DFT results

Calculations on cubic antiperovskite Ca3GeO (at 2 GPa) with mBJ yield a calculated smallest direct gap of 0.306 eV. In the lab, Ca3GeO (Imma) at ambient pressure shows a band gap of 0.8 eV (powder, diffuse reflectance). With r²SCAN+SOC, we obtain for BaSr2Zn3O6 (C2) (at 3 GPa) a calculated smallest direct gap of 2.871 eV. With HSE06 hybrid DFT, we obtain for LiLuSSe (R-3m, #166) a calculated smallest direct gap of 3.649 eV. Calculations on lanthanum arsenate (I4_1/a, #88) (at 1.5 GPa) with HSE06 hybrid DFT yield a calculated smallest direct gap of 6.339 eV. Calculations on the hafnium ruthenium iodide HfRuI6 (P-31m, #162) with HISS yield a calculated smallest direct gap of 3.289 eV. With DFT-LDA, we obtain for Ge3S5Se (P3m1, #156) (remark: doubtful: the gap is so narrow that the bands may be crossed or inverted) a calculated smallest direct gap of 0.703 eV. With SOGGA11-X, we obtain for the lanthanum oxide LaO2 (Immm, #71) a calculated smallest direct gap of 6.713 eV. Calculations on Lu2S2Te (Immm, #71) (on the lattice of Sc2S2Te) with r²SCAN0 yield a calculated smallest direct gap of 3.330 eV. With DFT-LDA, we obtain for the tin molybdenum sulfide SnMoS4 (R3m, #160) (remark: doubtful: the gap is so narrow that the bands may be crossed or inverted) a calculated smallest direct gap of 1.086 eV. Calculations on zinc metatitanate (R3c, #161) (on the lattice of ZnSnO3) with rSCAN yield a calculated smallest direct gap of 3.507 eV. Experiment gives unstrained ZnTiO3 (R-3) a band gap of 3.1 eV. With HISS+SOC, we obtain for Sr2NI (P63/mmc) (at 0.5 GPa) a calculated smallest direct gap of 3.368 eV. Calculations on AlAs3Ga3P (P3m1, #156) (+1% biaxial strain in the (0001) plane) with HSE06 hybrid DFT yield a calculated smallest direct gap of 1.475 eV, an energy relative to the unstrained cell of 2.473 meV/atom and a mean in-plane stress, positive in tension of 1.749 GPa.